Computed values

Li<sub>4</sub>PtPdGa<sub>2</sub> in R3m, #160, neutral antisite gallium on the platinum sublattice (GaPt), 32-atom cell, chemical potentials of the pure elements
functional: DFT (PBE)
defect formation energy: 1.25 eV

NiSi in Pmmn, #59, neutral nickel vacancy (VNi), 32-atom simulation cell, Si-rich chemical potentials
functional: r2SCAN+rVV10
remark: doubtful: it includes the strain energy of another functional's geometry
defect formation energy: 1.06 eV

Na<sub>3</sub>PaF<sub>8</sub> in I4/mmm, #139, cadmium-for-sodium substitution (CdNa) (site 1 of 2), 1/6 substitution
functional: PET-OMat-S (machine-learned potential)
substitution energy: 3.12 eV

TaMo3N4 in P-6m2, neutral Mo-on-Ta antisite, 32-atom cell
functional: DFT (PBEsol)
mean outward shift of the defect site's first shell of neighbours: -0.010 Å
largest shift of a host atom: 0.020 Å

RbC<sub>8</sub> in P6/mmm, #191, (10-10) slab, 17.2 Å thick film
functional: DFT-LDA
work function: 3.33 eV

LiAl<sub>5</sub>O<sub>8</sub> in Pmna, #53, neutral aluminum vacancy (VAl) (site 3 of 3), 28-atom cell, chemical potentials of the pure elements
functional: SevenNet-0 (machine-learned potential)
defect formation energy: 11.51 eV

Sc6InN7 in C2/m, neutral Sc vacancy (site 3 of 3), 42-atom cell, from the pure elements
functional: DFT (PBE)
remark: doubtful: it includes the strain energy of another functional's geometry
defect formation energy: 9.16 eV

Cr<sub>6</sub>CdGe in Pm-3, #200
functional: DFT-LDA
calculated band gap: 0.00 eV

GaAl<sub>5</sub>N<sub>6</sub> in P31m, #157, arsenic-for-nitrogen substitution (AsN) (site 1 of 3), 1/18 substitution
functional: WC
remark: doubtful: it includes the strain energy of another functional's geometry
substitution energy: 4.72 eV

Mg<sub>6</sub>S<sub>3</sub>SeTe<sub>2</sub> in Pmm2, #25, neutral magnesium vacancy (VMg) (site 2 of 6), 24-atom cell, chemical potentials of the pure elements
functional: MACE-MPA-0 (machine-learned potential)
defect formation energy: 4.35 eV

MgHgSe<sub>2</sub> in P3m1, #156, (11-20) slab, 4.3 Å thick film
functional: MACE-MPA-0 (machine-learned potential)
surface energy: 0.22 J/m²

BiPO4 in Cmcm, (001) surface, 3.6 Å film
functional: HSE06@PBE
calculated band gap: 4.53 eV
measured: bulk BiPO4 (P21/c): band gap 4.49 eV (powder, diffuse reflectance)